DFT results

NiTa3B4H (Pmmm, #47) was studied in r2SCAN, where its bulk modulus B equals 292 GPa.

Within r2SCAN+U, Mn2Rb3F9 (C2, #5) (remark: the magnetic order is undecided) is found to have a maximum on-site magnetic moment of 3.23 μ_B, a spontaneous magnetization of 0.43 T and a lowest energy among non-FM spin configurations, referenced to FM of 0.0 meV per magnetic atom.

HgCsOF (Cmc21, #36) was studied in HSE06, where its calculated energy gap equals 3.9 eV.

Pt3Sb2Se2 (C2/m, #12) was studied in r2SCAN, where its density ρ equals 10.72 g/cm^3, its decomposition energy (negative if stable) equals 107 meV per atom, its cohesion energy equals 4.21 eV per atom and its DOS at the Fermi level equals 0.29 per eV per atom.

CrOF (P3m1, #156) was studied in HSE06, where its calculated energy gap equals 4.1 eV.

VSiN2 (R-3m, #166) (spin polarization neglected) was studied in r2SCAN, where its ΔH_f equals -0.8 eV per atom.

SnRh3 (I4/mmm, #139) was studied in PBE, where its ΔH_f equals -0.2 eV per atom.

Within r2SCAN+U, CrF4 (I41) is found to have an atomic volume of 14 Å³/atom. As measured, CrF4 (C2/c) has a volume of 12.42 Å³/atom (diffraction).